First-principles data

formula & symmetry & case & theory & remark & result & experiment \\
\hline
kesterite Cu2ZnSnSe4 & I-4 & - & r²SCAN & - & ρ 5.63 g/cc; signed distance to the hull of all other phases (positive above) 6 meV per atom; cohesive energy E$_{c}$ 3.30 eV/atom & density 5.689 g/cm³ (tetragonal) \\
NaAlP2S6 & Fdd2 & - & a fit to the RPA's screening (on r2SCAN's bands) & - & inverse range of the dielectric screening 1.21 Å⁻¹ & - \\
GaSb$_{3}$SnZn & I-42d & - & r2SCAN+rVV10 & - & net magnetization 0.00 μ_B/atom & - \\
In$_{3}$O$_{2}$Sr$_{7}$ & I4/mmm & - & r²SCAN & - & maximum local moment m$_{max}$ 0.22 μ_B; saturation magnetic polarisation J$_{s}$ 0.00 T; absolute value of the spin polarization at E$_{F}$ 0.00 %; ferromagnetic stabilization energy relative to the lowest competing magnetic order -7 meV per magnetic atom & - \\
Mo$_{4}$Nb$_{3}$W$_{2}$ & P-3m1 & (01-12) slab & r²SCAN & - & work function Φ 4.21 eV & - \\
Sc3MgIn4 & I4/mmm & - & PBEsol & - & ρ 5.97 g/cc; signed distance to the hull of all other phases (positive above) 24 meV per atom; density of states at the Fermi level 0.54 per eV per atom & - \\
perovskite gadolinium chromite & - & - & r²SCAN & with a line 95% as strong at 444 cm⁻¹ & ν of the most intense IR absorption 389 cm⁻¹ & - \\
GeI$_{2}$Lu$_{2}$ & R-3m & - & HSE06 & - & computed smallest direct band-gap energy E$_{g}$,dir 1.19 eV & - \\
Cu$_{2}$ScTe$_{4}$Y & P2/m & - & r²SCAN & - & enthalpy of formation -0.98 eV/atom & - \\
beta-Li2SO4 & P21/c & - & r2SCAN+rVV10 & - & volume per atom 11.4 Å³ per atom & volume 11.70 Å³/atom (diffraction) \\
Al$_{6}$Pd$_{5}$ & P-3m1 & (01-14) slab & r²SCAN & - & work function Φ 4.64 eV & - \\
ordered Hf$_{0.5}$Zr$_{0.5}$Se$_{0.5}$S$_{2.5}$ & Pm & - & r2SCAN+rVV10 & - & lattice thermal conductivity along the most conductive direction at room temperature (dispersion-corrected r2SCAN) 16.7 W/m-K & - \\
Bi2FeO6 & P312 & - & r2SCAN+U & - & volume per atom 13.1 Å³ per atom & - \\
AgGaPt$_{2}$ & P4/mmm & - & r²SCAN & - & enthalpy of formation -0.35 eV/atom & - \\
AgGaO$_{4}$Zn$_{2}$ & I-42m & - & AMSET without the carriers' screening of phonons (r2SCAN's bands fitted to HSE06's, with spin-orbit coupling) & - & p-type carrier mobility at 600 K computed with AMSET 1 cm2/V·s; AMSET-calculated p-type power factor maximized over carrier concentration at 600 K 3.2 μW/(cm K²); AMSET thermopower at 600 K for 10¹⁹ cm⁻³ hole doping 600 uV/K; peak p-type ZT at 600 K with an assumed lattice thermal conductivity 0.18; hole mobility μ$_{h}$ at 600 K along the second-highest-mobility axis (AMSET) 1 cm2/V·s; polar optical phonon scattering rate of holes in the pure crystal at 600 K 560.3 per ps & - \\
BaMg2Se3 & Immm & - & r2SCAN+rVV10 & - & volume per atom 26.1 Å³ per atom & - \\
alpha-Al2O3 & R-3c & - & Boltzmann equation in r2SCAN & - & fractional contribution of intermode tunnelling to κ$_{ph}$ at room temperature from the phonon Boltzmann equation in r2SCAN 1.71 %; max/min LTC anisotropy at room temperature (DFT-r2SCAN + BTE) 1.10; worst-direction phonon thermal conductivity k$_{ph}$ at room temperature (Boltzmann transport, r2SCAN) 34.67 W/m-K; mean relative phonon linewidth at room temperature (BTE, r2SCAN) 0.73 %; κ$_{l}$,avg at room temperature (r²SCAN) 35.85 W/m-K & thermal conductivity 35 W/(m K) (trigonal) \\
In$_{3}$KPd$_{2}$ & Cmcm & - & r2SCAN+rVV10 & - & G 21 GPa; Young modulus 55 GPa & - \\
K5NaNi5(P2O7)4 & P1 & - & r2SCAN+U & - & volume per atom 13.1 Å³ per atom & - \\
K$_{6}$O$_{7}$Ti$_{2}$ & P2$_{1}$/c & (011) slab & r²SCAN & - & γ$_{surf}$ 0.43 J m⁻² & - \\
N$_{2}$Nd$_{3}$ & P-3m1 & (10-13) slab & r²SCAN & - & work function Φ 2.46 eV & - \\
Sc2GaP & Cmcm & - & r²SCAN & - & ρ 4.07 g/cc; signed distance to the hull of all other phases (positive above) 8 meV per atom; cohesive energy E$_{c}$ 4.75 eV/atom; density of states at the Fermi level 0.47 per eV per atom & - \\
Ge$_{7}$Ir$_{3}$ & Im-3m & - & r²SCAN & - & G 100 GPa; Young modulus 250 GPa & - \\
CdClF & P4/nmm & - & r2SCAN+D4 & - & volume per atom 16.7 Å³ per atom & - \\
YBi3S6 & R-3 & carriers: electrons, level: amset-hse06, length: 25, thickness: 8, oxide: 2, gates: 2, supply: 1.5, off: -16, permittivity: 32 & a transistor's simulation (drift-diffusion, with an input set by hand) & with a chosen input; with a gap too narrow to bar tunnelling & I$_{on}$ (n-type FET) 105 μA/μm; n-FET subthreshold swing 85 mV per decade; DIBL (n-type device) 165 mV/V & - \\
BaY2Si3O10 & P21/m & - & r²SCAN & - & computed energy gap 5.63 eV & - \\
1T-NbTe2 & P-3m1 & - & r²SCAN & - & Fermi velocity (RMS average) 4.76 10⁵ m/s; plasma energy along the a direction 4.32 eV; plasma energy along the b direction 4.32 eV; ω$_{p}$ (E ∥ c) 2.84 eV & - \\
CsHgNdSe$_{3}$ & Cmcm & - & r²SCAN & - & phononic thermal conductivity κ$_{ph}$ parallel to the crystallographic a axis at room temperature from the BTE at the r2SCAN level 1.07 W/m-K; BTE-calculated b-direction phonon thermal conductivity κ$_{ph}$ at room temperature in r2SCAN 0.31 W/m-K; lattice thermal conductivity κ$_{L}$ in the c direction at room temperature from the phonon BTE with the r2SCAN functional 0.75 W/m-K; Λ$_{50}$ at room temperature (phonon BTE, r2SCAN) 7.8 nm; isotope-pure κ$_{ph}$ at room temperature, averaged over directions (BTE, r2SCAN) 0.72 W/m-K; four-phonon contribution to the total scattering rate of heat-carrying phonons at room temperature (BTE, r2SCAN) 18.4 % & - \\
Ga$_{3}$LaSr & Cmcm & - & linear response in r2SCAN & - & λ$_{e}$-ph 0.51 & - \\
BaSn2 & P-3m1 & - & r²SCAN & - & net magnetization 0.00 μ_B/atom & - \\
AlO$_{6}$Y$_{3}$ & Cmc2$_{1}$ & - & Boltzmann equation in r2SCAN & - & fractional contribution of intermode tunnelling to κ$_{ph}$ at room temperature from the phonon Boltzmann equation in r2SCAN 8.48 %; mean relative phonon linewidth at room temperature (r2SCAN) 1.8 % & - \\
HoCo2Ge2 & I4/mmm & - & r2SCAN, with independent particles & - & k (film, λ = 365 nm) 1.96; film n at 365 nm 2.57 & - \\